| compound | symmetry | case | functional | remark | result | experimental value |
|---|---|---|---|---|---|---|
| hcp Ag | P6_3/mmc | started as hcp | PBEsol | doubtful | average electron speed at the Fermi level 12.67 10⁵ m/s | - |
| NbC | P6_3/mmc | - | PBEsol | doubtful | average electron speed at the Fermi level 4.334 10⁵ m/s | - |
| ordered Hf0.5Zr0.5N | P-6m2 | +3% biaxial strain in the (11-20) plane | revTPSS | doubtful | average electron speed at the Fermi level 4.673 10⁵ m/s | - |
| L12 LuAl3 | Pm-3m | +2% biaxial strain in the (001) plane | r2SCAN | doubtful | average electron speed at the Fermi level 7.487 10⁵ m/s | - |
| YC2 | P6/mmm | - | rSCAN | doubtful | average electron speed at the Fermi level 6.901 10⁵ m/s | - |
| TaNbAsP | Imm2 | at 5 GPa | PBE | doubtful | average electron speed at the Fermi level 3.280 10⁵ m/s | - |
| TiWN2 | P-6m2 | +2% biaxial strain in the (0001) plane | PBE | - | average electron speed at the Fermi level 2.619 10⁵ m/s; ΔE vs. the undeformed cell 16.59 meV/atom; average in-plane stress (σ_xx + σ_yy)/2 (tensile > 0) 12.95 GPa | - |
| Mn2FeCo | P4/mmm | +2% uniaxial strain along [001], other dimensions held | PBEsol | - | average electron speed at the Fermi level 2.470 10⁵ m/s; degree of spin polarisation around E_F 78.39 %; max. atomic spin moment m_s 2.365 μB; ΔE vs. the undeformed cell 3.993 meV/atom; uniaxial normal stress (compression negative) 5.860 GPa | - |
| Se | C2/m | at 4.5 GPa | LDA | - | average electron speed at the Fermi level 6.076 10⁵ m/s | - |
| CrB-type SrSi | - | - | LDA | doubtful | average electron speed at the Fermi level 3.590 10⁵ m/s | - |
| SnBiBr | P3m1 | - | r2SCAN | - | average electron speed at the Fermi level 3.530 10⁵ m/s | - |
| hexagonal close-packed Ir | - | - | PBE | doubtful | average electron speed at the Fermi level 5.099 10⁵ m/s | - |
| B2 IrAl | Pm-3m | - | r2SCAN | - | average electron speed at the Fermi level 5.043 10⁵ m/s; m.p. 2635 K | melting point = 2393 K (phase-diagram study by thermal analysis) |
| HfN | P6_3/mmc | +2.4% uniaxial strain along [0001] | PBEsol | doubtful | average electron speed at the Fermi level 5.125 10⁵ m/s | - |
| P3Sb | Pm | - | LDA | doubtful | average electron speed at the Fermi level 4.627 10⁵ m/s | - |
| AlZr | P-6m2 | - | r2SCAN | doubtful | average electron speed at the Fermi level 3.563 10⁵ m/s | - |